Calculated properties

We ran MACE-MPA-0 (machine-learned potential) on Ti6CoPt (I4/mmm) (+1% biaxial strain in the (001) plane) and found that its total energy per atom referenced to zero strain is 1.195 meV/atom and its half-trace of the in-plane stress tensor (compression negative) is 1.242 GPa.
We ran rVV10 on CuBiSb (I4mm) (remark: without LO-TO splitting) and found that its ω_max(Γ) is 100 1/cm.
When InB6N4P3 (Imm2) is calculated with HSE06, the computed minimum direct band gap is 0.957 eV.
We ran r²SCAN on MnP-type ZrTe (Pnma) (+3% shear strain between [010] and [001]) and found that its density of states within about 0.2 eV of the Fermi energy is 0.393 states/eV per atom, its total energy per atom referenced to zero strain is 3.454 meV/atom and its τ_shear is 1.482 GPa.
We ran PBEsol on CoIn2 (Fddd) and found that its density of states within about 0.4 eV of the Fermi energy is 0.945 states/eV per atom.
We ran SOGGA11 on HMnOCl (Cmc21) and found that its magnetization M is 0.0 Bohr magnetons per atom.
When In2Ga2SSe3 (Pm) (-3.6% biaxial strain in the (001) plane) is calculated with HSE06+D3, the electron band mass is 0.28 mₑ.
We ran PET-OMat-S (machine-learned potential) on Y3Au4As4 (Immm) and found that its volume is 22 Å³/atom.
When ZrTaS2Te2 (P3m1) is calculated with rev-vdW-DF2, the density of states within about 0.2 eV of the Fermi energy is 0.592 states/eV per atom.
We ran r²SCAN on orthorhombic MoB (-0.8% uniaxial strain along [010]) and found that its volume is 10 Å³/atom. In experiments on unstrained MoB (I41/amd), the volume is 10.23 Å³/atom (diffraction).
We ran PBEsol on ordered Ti2MnRh2AuAl1.5Ga0.5 (Fmm2) (-1.5% uniaxial strain along [010]) and found that its volume is 14 Å³/atom.
When ordered AlZrTe0.5Se0.5 (P4mm) (+2% biaxial strain in the (110) plane) is calculated with PBEsol (remark: doubtful), the n at 589 nm is 2.758.
When SrAg6Si2 (P4/mmm) (on the lattice of CaAg6Si2) is calculated with PBEsol, the density of states within about 0.2 eV of the Fermi energy is 0.290 states/eV per atom, the stiffness matrix element C11 is 162.9 GPa, the stiffness matrix element C13 is 97.60 GPa and the stiffness matrix element C44 is 61.50 GPa.
We ran PBEsol on Co3Pb (Cmcm) and found that its polycrystalline P-wave velocity is 3.901 km s⁻¹, its S-wave velocity of the polycrystalline material is 1.630 km s⁻¹ and its elastic-constant Debye temperature TD is 230.8 K.
When Zr5Ti3Co2Ag6 (I4mm) is calculated with PBEsol, the a is 4.130 Å, the c-axis length is 32.17 Å, the ρ is 8.258 g/cc, the mean nearest-neighbour distance is 2.801 Å, the shortest Co–neighbor distance in the first coordination shell is 2.570 Å and the distance from cobalt to the furthest atom in its first coordination sphere is 2.920 Å.
We ran PET-MAD-S 1.6 (machine-learned potential) on Cd3ZnS2Te2 (R3m) (+1% biaxial strain in the (0001) plane) and found that its volume is 29 Å³/atom.
When Nb5Ir7 (Pmm2) is calculated with LDA (remark: doubtful: the average over energy may be far from the value at the Fermi level itself, and can even change the other way), the density of states within about 0.4 eV of the Fermi energy is 0.828 states/eV per atom.
When rocksalt YN (Fm-3m) is calculated with HSE06, the a is 4.877 Å, the ρ is 5.892 g/cc, the mean nearest-neighbour distance is 2.439 Å, the shortest Y–neighbor distance in the first coordination shell is 2.439 Å and the distance from yttrium to the furthest atom in its first coordination sphere is 2.439 Å. As measured, it has a = 4.88 Å (X-ray diffraction) and a density of 5.9 g/cm³ (cubic, theoretical (fully dense) density).
When Mo2N (I41/amd) is calculated with SCAN, the volume is 12 Å³/atom. In experiments on it, the volume is 11.76 Å³/atom (diffraction).
When PuPt (Pm-3m) is calculated with PBEsol, the magnetization M is 2.7 Bohr magnetons per atom. In experiments on PuPt (CrB type, Cmcm), the saturation moment per atom is 0.1 μB (approximate, magnetization).
When Sn2SiSSe5 (P3m1) is calculated with rVV10, the volume is 25 Å³/atom.
We ran PBEsol on Sc2AuGa3 (P3m1) and found that its volume is 18 Å³/atom.
We ran r²SCAN on Sb5Se4 (I4/m) and found that its ρ is 5.655 g/cc, its mean nearest-neighbour distance is 2.686 Å, its a is 12.20 Å, its c-axis length is 3.647 Å and its mean first-shell distance at the Sb site is 3.325 Å.
When Na2UF8 (I4/mmm) (+2.4% biaxial strain in the (001) plane) is calculated with PBEsol, the hole conductivity effective mass (directional harmonic mean) is 4.377 mₑ, the total energy per atom referenced to zero strain is 1.679 meV/atom and the half-trace of the in-plane stress tensor (compression negative) is 0.731 GPa.
We ran r²SCAN on MnCo3Ga2 (P-3m1) and found that its density of states within about 0.4 eV of the Fermi energy is 0.608 states/eV per atom and its maximum local spin moment is 3.257 Bohr magnetons.
When TiIr (Pm-3m) (at 4 GPa) is calculated with PBEsol, the 589 nm reflectivity is 43.46 %, the optical constant k at λ = 589 nm is 2.157 and the n at 193 nm is 1.108.
When ordered Sc3Zr0.5Ti0.5 (Pmm2) is calculated with HSE06 (remark: doubtful: it includes the strain energy of another functional's geometry), the formation energy is 0.0 eV per atom.
When ZrFeH (Pmma) is calculated with PBEsol, the Voigt–Reuss–Hill shear modulus is 60.94 GPa, the VRH-averaged elastic modulus E is 162.2 GPa, the Poisson's ratio (Hill) is 0.331, the polycrystalline P-wave velocity is 5.730 km s⁻¹, the S-wave velocity of the polycrystalline material is 2.879 km s⁻¹ and the elastic-constant Debye temperature TD is 430.3 K.
When IrPt4Ni3 (I4/mmm) is calculated with MACE-MPA-0 (machine-learned potential), the bulk modulus is 243 GPa.
When ordered Sr0.5Ca0.5Bi2O4 (Cm) is calculated with r²SCAN, the electron band mass is 0.46 mₑ.
We ran LAK on SrPb2N2 (P-3m1) and found that its volume is 22 Å³/atom.
When YHf2Al4 (I4/mmm) (+0.8% biaxial strain in the (001) plane) is calculated with vdW-DF-C09, the density of states within about 0.2 eV of the Fermi energy is 0.818 states/eV per atom.